{"compound": "rocksalt lanthanum monotelluride", "method": "GGA-PBEsol", "remark": "without LO-TO splitting", "highest-frequency Γ mode without LO–TO splitting [1/cm]": 156}
{"compound": "W3Ta3PtAg", "space_group": "Pmmm", "method": "PET-MAD-S 1.6 (machine-learned potential)", "remark": "without LO-TO splitting", "highest-frequency Γ mode without LO–TO splitting [1/cm]": 203}
{"compound": "GeSi7", "space_group": "P-43m", "method": "GGA-PBE", "remark": "without LO-TO splitting", "highest-frequency Γ mode without LO–TO splitting [1/cm]": 496}
{"compound": "Sc2GaN3", "space_group": "P-3m1", "system": "-2.4% uniaxial strain along [11-20], other dimensions held", "method": "GGA-PBEsol", "remark": "without LO-TO splitting", "highest-frequency Γ mode without LO–TO splitting [1/cm]": 669}
{"compound": "Ga3PAs2", "space_group": "No. 44", "system": "uniaxial [001] strain of -2.25%", "method": "r²SCAN", "remark": "without LO-TO splitting", "highest-frequency Γ mode without LO–TO splitting [1/cm]": 364}
{"compound": "CdGeNAs", "space_group": "No. 156", "system": "with the lattice vectors of CdGeNSb", "method": "PET-OMat-S (machine-learned potential)", "remark": "without LO-TO splitting", "highest-frequency Γ mode without LO–TO splitting [1/cm]": 607}
{"compound": "copper(I) oxide", "space_group": "No. 224", "method": "PET-OMat-S (machine-learned potential)", "remark": "without LO-TO splitting", "highest-frequency Γ mode without LO–TO splitting [1/cm]": 618, "measured": "highest zone-centre phonon 605 cm⁻¹ (cuprite, single crystal, infrared reflectance with Kramers-Kronig transformation)"}
{"compound": "SnSi2Ge3", "space_group": "No. 44", "system": "ε_biax = +2.4% in the (001) plane, all other strains zero", "method": "GFN1-xTB (tight binding)", "remark": "without LO-TO splitting", "highest-frequency Γ mode without LO–TO splitting [1/cm]": 319}
{"compound": "LiMgPdHg", "space_group": "No. 216", "method": "optB86b-vdW", "remark": "without LO-TO splitting", "highest-frequency Γ mode without LO–TO splitting [1/cm]": 341}
{"compound": "MoSnSi", "space_group": "P3212", "system": "-1% biaxial strain in the (0001) plane", "method": "GGA-PBEsol", "remark": "without LO-TO splitting", "highest-frequency Γ mode without LO–TO splitting [1/cm]": 337}
{"compound": "B2 MgAg", "method": "GGA-PBEsol", "remark": "without LO-TO splitting", "highest-frequency Γ mode without LO–TO splitting [1/cm]": 210}
{"compound": "ScLaSi2O7", "space_group": "No. 5", "method": "MACE-MPA-0 (machine-learned potential)", "remark": "without LO-TO splitting", "highest-frequency Γ mode without LO–TO splitting [1/cm]": 940}
{"compound": "HfNbCN", "space_group": "No. 123", "method": "PET-MAD-S 1.6 (machine-learned potential)", "remark": "without LO-TO splitting", "highest-frequency Γ mode without LO–TO splitting [1/cm]": 596}
{"compound": "diamond-cubic germanium", "space_group": "No. 227", "method": "MACE-MPA-0 (machine-learned potential)", "remark": "without LO-TO splitting", "highest-frequency Γ mode without LO–TO splitting [1/cm]": 274, "measured": "highest zone-centre phonon 301 cm⁻¹ (Raman spectroscopy)"}
{"compound": "hcp Ag", "space_group": "P63/mmc", "method": "PET-OMat-S (machine-learned potential)", "remark": "without LO-TO splitting", "highest-frequency Γ mode without LO–TO splitting [1/cm]": 158}
{"compound": "ZrTaNb5N7", "space_group": "No. 8", "method": "MACE-MPA-0 (machine-learned potential)", "remark": "without LO-TO splitting", "highest-frequency Γ mode without LO–TO splitting [1/cm]": 554}
{"compound": "wurtzite BP", "space_group": "P63mc", "system": "-1% biaxial strain in the (0001) plane", "method": "SCAN", "remark": "without LO-TO splitting", "highest-frequency Γ mode without LO–TO splitting [1/cm]": 846, "measured": "unstrained BP (zinc blende, F-43m): highest zone-centre phonon 794 cm⁻¹ (300 K, Raman scattering)"}
{"compound": "L10 CoNi", "system": "at p = 10 GPa", "method": "MEAM (force field)", "remark": "without LO-TO splitting", "highest-frequency Γ mode without LO–TO splitting [1/cm]": 335}
{"compound": "InGaAl2O6", "space_group": "No. 146", "method": "revPBE+D3(BJ)", "remark": "without LO-TO splitting", "highest-frequency Γ mode without LO–TO splitting [1/cm]": 697}
{"compound": "Ag2PdSn", "space_group": "No. 216", "method": "MACE-MPA-0 (machine-learned potential)", "remark": "without LO-TO splitting", "highest-frequency Γ mode without LO–TO splitting [1/cm]": 134}
{"compound": "B11 ZrAg", "system": "ε_biax = -1.5% in the (100) plane, all other strains zero", "method": "PET-OMAD-S (machine-learned potential)", "remark": "without LO-TO splitting", "highest-frequency Γ mode without LO–TO splitting [1/cm]": 221}
{"compound": "B2 ScAl", "space_group": "No. 221", "method": "r²SCAN", "remark": "without LO-TO splitting", "highest-frequency Γ mode without LO–TO splitting [1/cm]": 297}
{"compound": "ZrSi5N8", "space_group": "No. 216", "method": "PET-OMAD-S (machine-learned potential)", "remark": "without LO-TO splitting", "highest-frequency Γ mode without LO–TO splitting [1/cm]": 1048}
{"compound": "Hf2ZrS2Se4", "space_group": "No. 8", "method": "PET-MAD-S 1.6+D3(BJ) (machine-learned potential)", "remark": "without LO-TO splitting", "highest-frequency Γ mode without LO–TO splitting [1/cm]": 297}
{"compound": "WZ gallium(III) arsenide", "method": "GGA-PBEsol", "remark": "without LO-TO splitting", "highest-frequency Γ mode without LO–TO splitting [1/cm]": 264, "measured": "GaAs (P63mc): highest zone-centre phonon 267 cm⁻¹ (nanostructure, Raman scattering at room temperature)"}
{"compound": "carbon", "space_group": "No. 69", "method": "GFN1-xTB (tight binding)", "remark": "without LO-TO splitting", "highest-frequency Γ mode without LO–TO splitting [1/cm]": 1502, "measured": "C (Fmmm): highest zone-centre phonon 1584 cm⁻¹ (nanostructure, Raman)"}
{"compound": "WMoGeSi3", "space_group": "No. 38", "method": "PET-OMat-S (machine-learned potential)", "remark": "without LO-TO splitting", "highest-frequency Γ mode without LO–TO splitting [1/cm]": 399}
{"compound": "In3Ga2AlN6", "space_group": "No. 8", "method": "SevenNet-0 (machine-learned potential)", "remark": "without LO-TO splitting", "highest-frequency Γ mode without LO–TO splitting [1/cm]": 640}
{"compound": "ScInN2", "space_group": "No. 123", "system": "ε = +1% along [110], all other strain components zero", "method": "LDA", "remark": "without LO-TO splitting", "highest-frequency Γ mode without LO–TO splitting [1/cm]": 525}
{"compound": "Mn2Au3Ni3", "space_group": "No. 115", "method": "MACE-MPA-0 (machine-learned potential)", "remark": "without LO-TO splitting", "highest-frequency Γ mode without LO–TO splitting [1/cm]": 228}
{"compound": "galena (PbS)", "space_group": "Fm-3m", "method": "PET-MAD-S 1.6 (machine-learned potential)", "remark": "without LO-TO splitting", "highest-frequency Γ mode without LO–TO splitting [1/cm]": 72, "measured": "highest zone-centre phonon 65 cm⁻¹ (at 300 K)"}
{"compound": "Pb3S2Se", "space_group": "I4/mmm", "system": "+0.5% biaxial strain in the (001) plane", "method": "PET-OMat-S (machine-learned potential)", "remark": "without LO-TO splitting", "highest-frequency Γ mode without LO–TO splitting [1/cm]": 178}